Simulation summary

| compound | symmetry | system | method | remark | result | measured |
|---|---|---|---|---|---|---|
| CuMgP | P4/nmm | - | DFT-HSE06 | - | ΔEf -0.5 eV atom⁻¹ | - |
| InCu2IrSc4 | R-3m | - | DFT-HSE06 | doubtful: it includes the strain energy of another functional's geometry | ΔEf -0.6 eV atom⁻¹ | - |
| Sb10Se3 | R-3m | substitutional P impurity at the Se site (6-fold site), 1 in 12 | rVV10 | - | substitution energy 0.8 eV | - |
| Sc2Ba2O5 | Ima2 | neutral vacancy on the Sc sublattice (4-fold site), 36-atom cell, from the pure elements | DFT-PBEsol | - | formation energy 11.4 eV | - |
| Li4NaNBr2 | R-3m | - | r2SCAN+D3(BJ)-ATM | - | electron band mass 0.34 mₑ | - |
| Fe2P2O7 | C2/m | (010) surface, 11.9 Å film | DFT-r2SCAN | - | nearest-neighbor distance averaged over all atoms 1.613 Å; z_max − z_min of the slab's atomic positions 10.84 Å; smallest interatomic separation 1.507 Å | - |
| Ir3S8 | R-3 | - | DFT (LDA) | doubtful: it includes the strain energy of another functional's geometry | ΔEf -0.7 eV atom⁻¹ | - |
| Al10NiCo3Ti2 | Amm2 | - | DFT-r2SCAN | - | density of states N(E) averaged over approximately EF ± 0.4 eV 0.416 states/eV per atom; energy relative to the composition-weighted average of TiNi2Al5 and TiCo2Al5 in their I4/mmm forms 0.594 meV/atom | - |
| Pd4ZrHf2As4 | I-42m | - | r2SCAN+rVV10 | - | direction-averaged hole mass mh (harmonic mean) 0.269 mₑ | - |
| FeScC2 | P4/nmm | - | r2SCAN+rVV10 | - | net magnetization 0.5 μB per atom | - |
| Ti2NbHfO8 | Immm | neutral vacancy on the O sublattice (next to 1 Nb and 2 Ti), 36-atom cell, from the pure elements | DFT-HSE06 | doubtful: it includes the strain energy of another functional's geometry | formation energy 5.8 eV | - |
| In4IrLa | Pmma | (001) surface, 22.3 Å film | DFT-PBEsol | - | vacuum work function 3.4 eV | - |
| IrRh2 | I41/amd | - | PET-MAD-S 1.6 (machine-learned potential) | - | cell volume per atom 14 Å^3/atom | - |
| V6PtGa | Pm-3 | Al substituting for Ga, 1 in 4 | DFT-HSE06 | - | substitution energy 0.1 eV | - |
| CrMoAsP3 | Cm | - | DFT-r2SCAN | - | density of states N(E) averaged over approximately EF ± 0.4 eV 0.353 states/eV per atom; energy relative to the composition-weighted average of MoCrAs4 and MoCrP4 in their Cm forms 33.27 meV/atom | - |
| Mg5SrS6 | C2/m | - | DFT-r2SCAN | - | direction-averaged hole mass mh (harmonic mean) 0.550 mₑ | - |
| KIBr2 | R-3m | substitutional Se impurity at the Br site, 1 in 14 | DFT-r2SCAN | - | calculated largest energy gap near the Fermi level 1.533 eV | - |
| RbIO3 | Pmn21 | - | DD-r2SCANH | - | calculated largest energy gap near the Fermi level 5.567 eV; calculated ε(lowest unoccupied) − ε(highest occupied) 5.567 eV | RbIO3 (R3m): optical gap = 4.0 eV (at an unstated temperature) |
| Ga6PtSr | P4/mmm | neutral H interstitial, 32-atom cell | DFT-PBEsol | - | density of states N(E) averaged over approximately EF ± 0.4 eV 0.283 states/eV per atom | - |
| Ni3Sb | I4/mmm | - | DFT-r2SCAN | - | density of states N(E) averaged over approximately EF ± 0.4 eV 0.750 states/eV per atom | - |
| SnIn2Br2I2 | C2/m | (001) surface, 15.0 Å film | DFT-HSE06 | - | surface energy 0.1 J/m² | - |
| In2AlN2As | P3m1 | Si substituting for As, 1 in 4 | DFT (LDA) | - | density of states N(E) averaged over approximately EF ± 0.4 eV 0.121 states/eV per atom | - |
| NbTiBa2O6 | Fm-3m | neutral H interstitial, 30-atom cell | DFT-r2SCAN | - | maximum atomic displacement in the host lattice 0.203 Å | - |
| Hf2In5 | P4/mbm | (100) surface, 15.3 Å film | r2SCAN+SOC | - | vacuum work function 3.8 eV | - |